Within rev-vdW-DF2, Fe7Ru [P-6m2, #187] is found to have a volume of 11 Å³ per atom.

Within r²SCAN, Nb2InC MAX phase [P63/mmc] is found to have a volume of 16 Å³ per atom.

Within GGA-PBE, CoAg [P-6m2, #187] is found to have a volume of 15 Å³ per atom.

Au [Fm-3m, #225] (at 8 gigapascals) was studied in PBE+D3(BJ), where its volume equals 17 Å³ per atom. In experiments on Au (Fm-3m) at ambient pressure, the volume is 16.96 Å³/atom (diffraction).

Within GGA-PBEsol, Ni [Fm-3m] (-0.75% uniaxial strain along [110]) is found to have a volume of 10 Å³ per atom. In experiments on unstrained Ni (Fm-3m), the volume is 10.94 Å³/atom (293 K, diffraction).

Within MACE-MPA-0 (machine-learned potential), NaLaTi2O6 [Amm2, #38] is found to have a volume of 12 Å³ per atom.

Within PET-OMAD-S (machine-learned potential), NaYBi6 [P4/mmm, #123] is found to have a volume of 29 Å³ per atom.

Ga3AlP2As2 [Amm2] (-1.2% uniaxial strain along [010]) was studied in PET-OMat-S+D3(BJ) (machine-learned potential), where its volume equals 21 Å³ per atom.

PtPdSi2 [Pmn21, #31] was studied in GGA-PBEsol, where its volume equals 15 Å³ per atom.

Within LDA, Pb3MgSnS5 [I4mm, #107] (+3% (100) biaxial strain) is found to have a volume of 24 Å³ per atom.

Within GGA-PBE, Ba2ZrPbO6 [Fm-3m, #225] (-3% (001) biaxial strain) is found to have a volume of 15 Å³ per atom.

Within WC, Heusler VFe2Al (+1% (110) biaxial strain) is found to have a volume of 11 Å³ per atom.